Computed values

compound; space group; case; functional; result; experiment
CuCr2Se4; Fd-3m; -0.75% uniaxial strain along [111]; DFT-PBEsol; "density of states N(E) averaged over approximately EF ± 0.4 eV 0.347 states/eV per atom; degree of spin polarisation around EF 66.91 %; largest single-site spin moment (m_max) 2.757 μB; ΔE vs. the undeformed cell 0.308 meV atom⁻¹; uniaxial stress σ (positive in tension) -0.638 GPa"; unstrained CuCr2Se4 (spinel, Fd-3m): ordered moment = 2.8079 μB (for Cr, 4.2 K, B site)
GeO8Sb2Sr; C2/m; -; hybrid DFT (HSE06); calculated minimum direct band gap 3.585 eV; -
Ti5Al2C3; R-3m; +2% uniaxial strain along [11-20]; DFT (r2SCAN); "unit cell dimension c 48.35 Å; density 4.107 g/cc; average nearest-neighbor distance 2.252 Å; distance from carbon to the closest atom in its first coordination shell 2.064 Å; longest C bond length in the first coordination shell 2.211 Å; average Poisson strain -0.355 %"; unstrained Ti5Al2C3 (R-3m): a = 3.064, c = 48.23 Å (powder, X-ray diffraction)
Ni4ScZn; F-43m; -; HISS; density of states N(E) averaged over approximately EF ± 0.2 eV 0.366 states/eV per atom; -
MoReS4; P-3m1; -; rev-vdW-DF2; V/N 17.7 Å3/atom; -
Ge9Pb; I-4m2; biaxially strained by +0.5% in the (100) plane; MACE-MPA-0 (machine-learned potential); "ΔE vs. the undeformed cell 0.462 meV atom⁻¹; direction-averaged in-plane stress σip (positive for tension) 0.589 GPa"; -
Cd3HgS3Te; R3m; -; PET-OMat-S (machine-learned potential); "modulus of rigidity (Hill average) 15.77 GPa; modulus of elasticity (Hill average) 42.46 GPa; elastic stiffness coefficient c11 69.75 GPa; elastic stiffness coefficient c12 33.31 GPa; elastic stiffness coefficient c13 32.32 GPa; elastic stiffness coefficient c33 78.94 GPa"; -
CsGd4O8Rb3; R-3m; -; DFT-PBEsol; conduction-band effective mass 0.53 mₑ; -
BaCu2Ga2Y; P-3m1; uniaxial [1-100] strain of +2.4%, laterally clamped; DFT (r2SCAN); "average nearest-neighbor distance 2.824 Å; distance from barium to the closest atom in its first coordination shell 3.606 Å; longest Ba bond length in the first coordination shell 3.917 Å"; -
AlB2-type B2Hf; P6/mmm; uniaxial strain ∥ [0001]: +2%; TPSS; "density of states N(E) averaged over approximately EF ± 0.2 eV 0.101 states/eV per atom; ΔE vs. the undeformed cell 5.010 meV atom⁻¹; uniaxial stress σ (positive in tension) 8.200 GPa"; -
Sr2Cu2O5; Pbam; -3% uniaxial strain along [001]; PET-OMAD-S (machine-learned potential); V/N 12.0 Å3/atom; -
O2Se; Pmc21; at a pressure of 1 GPa; B1WC; calculated energy band gap 5.09 eV; -
BaGdIO6; P312; -; r2SCAN+SOC; "largest single-site spin moment (m_max) 6.686 μB; highest atom-resolved orbital moment mL in absolute value 0.006 μB"; -
B4CrMoNb4; P4/m; -; hybrid DFT (HSE06); density of states N(E) averaged over approximately EF ± 0.2 eV 0.248 states/eV per atom; -
O2S; Aea2; -; DD-PBE0; calculated minimum direct band gap 7.034 eV; -
RuTi2NbN4; R3m; -; SevenNet-0 (machine-learned potential); lowest ω_opt(Γ) (< 0 if imaginary) -46.61 cm^-1; -